First-principles data

Formula  Space group  Case  expt.  Functional  Result
trigonal ordered W0.5Mo0.5Se2  #164  under biaxial strain of +0.5% in the (0001) plane  unstrained W0.5Mo0.5Se2 (alloy, P63/mmc): smallest direct gap 1.6 eV (80 K, reflectance)  vdW-DF-C09  computed direct band gap 1.289 eV
rhombohedral ordered Ga0.5Al0.5N  #160  uniaxial strain ε = -1.5% along [11-20]  -  WC  computed band-gap energy 2.61 eV